First-principles data

At the HSEsol level, rutile (TiO2) (-0.75% biaxial strain in the (001) plane) shows a calculated minimum vertical band gap of 3.362 eV. Measurements on unstrained TiO2 (rutile, P42/mnm) find a smallest direct gap of 3.2 eV.
According to WC, Ti3Co3GeSi2 (No. 189) has a magnetic moment of 0.00 μ_B/atom.
At the PBEsol level, Sr2MnTeO6 (I4/m) (remark: not the ground state; doubtful) shows a maximum spin magnetic moment on a single atom of 3.892 μB.
According to PBEsol, ZnAg2Sn (Fm-3m) has a unit-cell parameter a of 6.634 Å, a density ρ of 9.096 g cm⁻³ and an average nearest-neighbor distance of 2.873 Å.
At the PBE+D3(BJ) level, BiTaCl8 (P2) shows a density ρ of 3.822 g cm⁻³, an average nearest-neighbor distance of 2.396 Å, a unit-cell parameter a of 6.241 Å, a lattice parameter b of 7.630 Å, a c lattice constant of 6.506 Å and an interaxial angle β in the conventional cell of 109.2 °.
At the PBE level, GeSi5N8 (No. 6) (-2.4% biaxial strain in the (001) plane) shows a strain energy of 17.97 meV/atom and a half-trace of the in-plane stress tensor (compression negative) of -11.06 GPa.
At the r2SCAN level, Ga3As2Bi (No. 119) shows a cell volume per atom of 25.6 Å³ per atom.
According to MACE-MPA-0 (machine-learned potential), CaPb2Zr3O9 (No. 38) (+2% uniaxial strain along [010]) has a strain energy of 3.105 meV/atom and a uniaxial tensile stress (negative in compression) of 3.297 GPa.
At the MACE-MPA-0 (machine-learned potential) level, rocksalt TiN (+1.5% biaxial strain in the (110) plane) shows a strain energy of 6.507 meV/atom and a half-trace of the in-plane stress tensor (compression negative) of 7.152 GPa.
At the PBE level, gamma-MgH2 (Pbcn) (-2% biaxial strain in the (001) plane) shows a distance from Mg to its farthest first-shell neighbor of 1.971 Å and an ε⊥ (normal to the (001) plane) of 1.069 %.
At the PBE level, Ba2ZrTiO6 (No. 25) (at 12 GPa) shows a unit-cell parameter a of 4.048 Å, a lattice parameter b of 8.012 Å, a c lattice constant of 4.079 Å, a density ρ of 6.397 g cm⁻³, an average nearest-neighbor distance of 2.120 Å and a distance from oxygen to the closest atom in its first coordination shell of 1.847 Å.
At the PBEsol+D3(BJ) level, AsAlO3 (No. 160) (at 1.5 GPa) shows an effective mass of electrons of 0.65 m_0.
According to PBE, Co3Al (P-3m1) (-2% uniaxial strain along [11-20]) has a DOS within ~0.4 eV of EF of 0.991 states/eV per atom, a maximum spin magnetic moment on a single atom of 1.729 μB, a strain energy of 3.526 meV/atom and a uniaxial tensile stress (negative in compression) of -5.056 GPa.
According to PBE, Ag2InSb (No. 139) (at 4 GPa) has a DOS within ~0.2 eV of EF of 0.314 states/eV per atom and a Fermi velocity averaged over the Fermi surface of 11.29 10⁵ m/s.
According to PBEsol, Fe2Ni (No. 63) (remark: doubtful: it includes the strain energy of another functional's geometry) has an E_f of 0.01 eV/atom.
According to LDA, Y2InGaO6 (No. 187) (+2% uniaxial strain along [1-100]) has a calculated minimum vertical band gap of 2.608 eV.
According to PBE, GdRh3B (Pm-3m) has a magnetic moment of 1.37 μ_B/atom. In the lab, it shows a saturation moment per atom of 1.374 μB (cubic perovskite, ceramic, 2 K, isothermal magnetisation).
At the r2SCAN level, AgAl3 (I4/mmm) shows a DOS within ~0.2 eV of EF of 0.310 states/eV per atom and a Fermi velocity averaged over the Fermi surface of 13.94 10⁵ m/s.
According to PBE, Hf4ZrC2N3 (No. 44) (-1.5% biaxial strain in the (001) plane) has a cell volume per atom of 11.9 Å³ per atom.
According to PBE+D3(BJ), CdI2-type HfSe2 has a density ρ of 7.691 g cm⁻³, an average nearest-neighbor distance of 2.666 Å, a unit-cell parameter a of 3.713 Å, a c lattice constant of 6.083 Å and a Se-site bond length averaged over the 3 nearest neighbours of 2.666 Å. As measured, HfSe2 (P-3m1) has a density of 7.46 g/cm³ and a = 3.75, c = 6.16 Å (X-ray diffraction).
According to PBEsol, SrAuSi3 (No. 107) (+1.5% biaxial strain in the (001) plane) (remark: without LO-TO splitting) has a highest optical phonon frequency at Γ of 357 cm-1.
At the PET-OMat-S (machine-learned potential) level, ZrTiSiN (No. 160) shows a C44 of 30.74 GPa, a Poisson's ratio (Voigt–Reuss–Hill average) of 0.376, an aggregate compressional wave velocity VP of 6.286 km s⁻¹, a transverse wave speed cT in a polycrystalline solid of 2.804 km s⁻¹ and a θD^el of 389.1 K.
According to PET-OMat-S (machine-learned potential), PdFe2 (Immm) (remark: doubtful: it relaxed to a cell whose proportions differ from the given one's by over 8%) has a cell volume per atom of 13.3 Å³ per atom.
At the PET-OMat-S+D3(BJ) (machine-learned potential) level, 2H-SiC (No. 186) (+0.5% biaxial strain in the (0001) plane) shows a cell volume per atom of 10.4 Å³ per atom. Experiment gives unstrained SiC (P63mc) a volume of 10.34 Å³/atom (diffraction).
According to PET-OMat-S (machine-learned potential), GaY5N6 (No. 187) has a lowest optical phonon frequency at Γ (imaginary shown as negative) of 77.30 cm-1.
At the PBE level, Mo3Mn3IrPt (No. 6) shows an E_f of -0.05 eV/atom.
According to PET-OMat-S (machine-learned potential), GaAl2N3 (Cm) has a cell volume per atom of 11.0 Å³ per atom.
At the GFN1-xTB (tight binding) level, AgBr (No. 225) (on the lattice of AgCl) shows an effective mass of electrons of 0.43 m_0. When unstrained AgBr (Fm-3m) is measured, the electron mass is 0.2818 m_e (cyclotron resonance).
At the MACE-MPA-0 (machine-learned potential) level, B3Sb2As (No. 44) (-0.75% biaxial strain in the (001) plane) shows a cell volume per atom of 16.7 Å³ per atom.
At the PBE+D3(BJ) level, LuTlPI (No. 160) (-3.6% biaxial strain in the (0001) plane) shows a lowest optical phonon frequency at Γ (imaginary shown as negative) of 48.88 cm-1.
According to SevenNet-l3i5+D3(BJ) (machine-learned potential), Y6ScInN8 (No. 12) has a bulk elastic modulus of 169 GPa.
At the WC level, PbHgS2 (No. 156) shows a direction-averaged hole mass mh (harmonic mean) of 0.653 m_0, a C11 of 67.02 GPa, a C12 of 44.26 GPa, a C13 of 40.00 GPa and a C33 of 76.68 GPa.